monoclinic BaIrO3 (C2/m): theory against experiment

Net moment
- calculated, r2SCAN meta-GGA: 0 μB/atom
- experiment: 0.006 μB/atom (a weak ferromagnet's, saturated only at 20 T, at 5 K)